DFT results

CuPt-type InGaP2, at 1.5 GPa by PBE => computed VBM–CBM gap 0.8 eV [observed: InGaP2 (R3m) at ambient pressure: band gap = 1.8 eV (spontaneously ordered sample, approximate value)]
cubic caesium lead chloride in Pm-3m, cubic, -1.6% biaxial strain in the (111) plane by GW (G₀W₀@PBE) => computed VBM–CBM gap 3.1 eV
ScTeCl, nanosheet, -2% uniaxial strain along a shortest lattice vector by PW91 => computed VBM–CBM gap 2.1 eV
perovskite-type rubidium niobate in Amm2, orthorhombic, +2.4% uniaxial strain along [001] by GW (G₀W₀@PBE) => computed VBM–CBM gap 3.8 eV
orthorhombic FeCoPdNi in Pmmm, orthorhombic, -1.5% uniaxial strain along [010] by BLYP => computed VBM–CBM gap 0.0 eV
orthorhombic VNbO4 in Pmma, orthorhombic, +1.5% uniaxial strain along [010] by LDA => computed VBM–CBM gap 0.0 eV
Ga2TeSe, sheet, +2% biaxial strain in its plane by HSE06 => computed VBM–CBM gap 2.1 eV
cubic Ir3Pb in Pm-3m, cubic by MS2 => computed VBM–CBM gap 0.0 eV
tetragonal LaYSc2O6 in P4/mmm, tetragonal by PBE => computed VBM–CBM gap 2.6 eV
tetragonal K2TaNbO6 in P4/mmm, tetragonal, +2% biaxial strain in the (001) plane, other dimensions held by HSE06@PBE => computed VBM–CBM gap 3.4 eV [observed: unstrained KTa0.5Nb0.5O3 (alloy): band gap = 3.6 eV]
trigonal Pb2BrI3 in P3m1, trigonal by HSE06@PBE => computed VBM–CBM gap 2.8 eV
monoclinic MgZn3O4 in Cm, monoclinic by GW (G₀W₀@PBE) => computed VBM–CBM gap 2.7 eV [observed: MgZn3O4 (alloy, P63mc): band gap = 3.83 eV (film, optical absorption)]
Si4N4Cl3Br, sheet by HSE06 => computed VBM–CBM gap 4.1 eV
orthorhombic PbAl2SnO6 in Imm2, orthorhombic by HSE06@PBE => computed VBM–CBM gap 1.9 eV
orthorhombic TiVO4 in Cmmm, orthorhombic, +1.5% biaxial strain in the (100) plane, other dimensions held by PBE => computed VBM–CBM gap 0.0 eV
NbSSe, nanosheet, +0.75% biaxial strain in its plane by LDA => computed VBM–CBM gap 0.0 eV
orthorhombic HfSnO4 in Pmmn, orthorhombic by GW (G₀W₀@PBE) => computed VBM–CBM gap 3.2 eV
orthorhombic Hf3Zr in Pmm2, orthorhombic, at 0.5 GPa by PBEsol => computed VBM–CBM gap 0.0 eV
tetragonal La3Ti2N3O4 in I-4m2, tetragonal by r2SCAN => computed VBM–CBM gap 1.4 eV
orthorhombic Zr2N2ClBr in Pmm2, orthorhombic, +1.6% biaxial strain in the (001) plane, other dimensions held by HSE06@PBE => computed VBM–CBM gap 3.0 eV
MnS2 in Pa-3 by r2SCAN (remark: doubtful: the gap is so narrow that the bands may be crossed or inverted) => computed VBM–CBM gap 0.0 eV
cubic Ru2FeSn in Fm-3m, cubic by revPBE => computed VBM–CBM gap 0.0 eV
tetragonal PbSrRu2O6 in P4mm, tetragonal by LDA => computed VBM–CBM gap 0.0 eV
HfSnS2Se2, sheet by HSE06 (remark: doubtful: the step to a band edge, which was taken from another method's bands, may not hold here) => computed VBM–CBM gap 0.2 eV
tetragonal CaTiO3 in I4/mcm, -1% biaxial strain in the (001) plane by PBE+rVV10L => computed VBM–CBM gap 2.3 eV [observed: unstrained CaTiO3 (Pnma): band gap = 3.4 eV (single crystal)]
β-trisilicon tetranitride, at 10 GPa by HSE06@PBE => computed VBM–CBM gap 5.9 eV [observed: Si3N4 (γ, spinel, Fd-3m) at ambient pressure: band gap = 5.05 eV (direct)]
trigonal InAl2P3 in P3m1, trigonal by GW (G₀W₀@PBE) => computed VBM–CBM gap 1.9 eV
InGa3Te4 in P3m1 by r2SCAN+D3(BJ) => computed VBM–CBM gap 0.4 eV
hexagonal WSeTe in P6_3mc, hexagonal, -2.25% biaxial strain in the (0001) plane by GW (G₀W₀@PBE) => computed VBM–CBM gap 1.1 eV
inverse trirutile Cr2WO6 in P4_2/mnm, tetragonal, spins ferromagnetic by r2SCAN => computed VBM–CBM gap 0.6 eV
trigonal NbTa2O6 in P-3m1, trigonal by revPBE => computed VBM–CBM gap 0.0 eV
CaMg2AsBi in P3m1 by HSE06@PBE => computed VBM–CBM gap 1.2 eV